First-principles data

r2SCAN+rVV10 run on Mg6In2C in P4/mmm finished: ΔEf = -0.05 eV/atom
DFT-r2SCAN run on NaBiTi2O6 in P4mm finished: ΔEf = -2.64 eV/atom
DFT (LDA) run on NaAg3TiS4 in P-43m finished: hole effective mass (harmonic mean over directions) = 0.617 m_0
DFT-r2SCAN run on Ir3Pb2Al in P4/mmm finished: D(E) averaged from about 0.2 eV below to about 0.2 eV above EF = 0.406 states/eV per atom
mBEEF run on MgSi5 in P-6m2 finished: ΔEf = 0.64 eV/atom
SOGGA run on ZnSiAsP in I2_12_12_1 (remark: doubtful: it includes the strain energy of another functional's geometry) finished: ΔEf = -0.20 eV/atom
r2SCAN-L run on LiBrF2 in R-3m finished: calculated lowest direct band-gap energy E_dir = 0.779 eV
MS0 run on Pd3InCu2 in P-3m1 finished: calculated bandgap energy = 0.00 eV
DFT-HSE06 run on BaZn3 in P4/mmm finished: D(E) averaged from about 0.2 eV below to about 0.2 eV above EF = 0.549 states/eV per atom
r2SCAN+SOC run on Mg6Ti2NbPb3 in C2/m finished: atomic volume = 20.4 Å3/atom
DFT-HSE06 run on tetragonal AgGaS2, +3% biaxial (110) strain at constant perpendicular cell length finished: lowest optical-branch frequency at the BZ center (negative for an imaginary mode) = 40.62 cm^-1
DFT-r2SCAN run on Ti2GeO in R3m finished: ΔEf = -1.45 eV/atom
DFT-PBEsol run on CrCdAlF6 in P312, constrained to the CrCdInF6 lattice (remark: without LO-TO splitting) finished: ω_max(Γ) = 465 cm^-1
DFT-HSE06 run on WTiPd4 in P4/mmm finished: D(E) averaged from about 0.2 eV below to about 0.2 eV above EF = 0.635 states/eV per atom
PET-OMat-S (machine-learned potential) run on KBaAs in P6_3/mmc finished: ΔEf = -0.76 eV/atom
DFT-HSE06 run on La2SeSHF in P-6m2, 2 + 2 superlattice finished: calculated bandgap energy = 2.77 eV
DFT-PBEsol run on RuPtCoNi5 in P4/mmm finished: total magnetic moment per atom = 0.48 Bohr magnetons per atom
DFT-PBEsol run on Cu2CdGeSeTe3 in Cm, +1.5% (001) biaxial strain (remark: without LO-TO splitting) finished: ω_max(Γ) = 230 cm^-1
DFT-HSE06 run on ordered In0.25Al0.5Ga0.25As0.5Sb0.5 in Pm finished: hole effective mass (harmonic mean over directions) = 0.181 m_0, InGa3As2Sb2–InAl3As2Sb2 mixing energy (Pm endmembers as reference) = 1.982 meV per atom
DFT-r2SCAN run on ZnTe in P6422 finished: a-axis lattice constant = 4.299 Å, unit-cell edge length c = 9.718 Å, theoretical density = 6.182 g/cm³, average nearest-neighbor distance ⟨dNN⟩ = 2.691 Å, mean nearest-neighbour (NN) distance of zinc for a coordination number of 4 = 2.691 Å; vs expt.: ZnTe (cubic, F-43m): density 5.636 g/cm³ (single crystal, 298 K)
DFT-PBEsol run on RuAg4 in R-3m finished: atomic volume = 15.9 Å3/atom
DD-RSH-CAM run on Ga2Al3P5 in C2 finished: calculated bandgap energy = 2.31 eV
HSE12s run on Ta3WMo2 in P4/mmm finished: bulk modulus B = 257 GPa
DFT-r2SCAN run on Ga4Al3P7 in R3m finished: calculated bandgap energy = 1.73 eV
DFT-r2SCAN run on ordered CsK0.5Rb0.5AuP in Pm (remark: without LO-TO splitting) finished: ω_max(Γ) = 303 cm^-1
r2SCAN+D3(BJ) run on ZnSiO3 ilmenite, under an applied pressure of 5 GPa finished: atomic volume = 8.7 Å3/atom; vs expt.: ZnSiO3 (C2/c) at ambient pressure: volume 11.05 Å³/atom (diffraction)
PET-OMat-S (machine-learned potential) run on Mo6GeSi2 in P-62m finished: bulk modulus B = 227 GPa
DFT-r2SCAN run on LaAgSi in I4_1md (remark: without LO-TO splitting) finished: ω_max(Γ) = 288 cm^-1
DFT-PBEsol run on TaVTi4Ga2 in I4/mmm, constrained to the TaVMn4Ga2 lattice (remark: without LO-TO splitting) finished: ω_max(Γ) = 406 cm^-1
DFT-r2SCAN run on Zr3Te in Pm-3n, constrained to the Ti3Te lattice finished: average nearest-neighbor distance ⟨dNN⟩ = 2.670 Å, mean distance d_avg of the 14 nearest atoms from the Zr site = 3.014 Å
DFT-PBEsol run on BeMg2Zn2Te5 in R3m, +1.2% uniaxial strain along [1-100] (remark: without LO-TO splitting) finished: ω_max(Γ) = 469 cm^-1
r2SCAN+rVV10 run on TiZrVSe6 in R3, on the lattice of TiZrSnSe6 finished: average nearest-neighbor distance ⟨dNN⟩ = 2.594 Å, mean distance d_avg of the 6 nearest atoms from the V site = 2.580 Å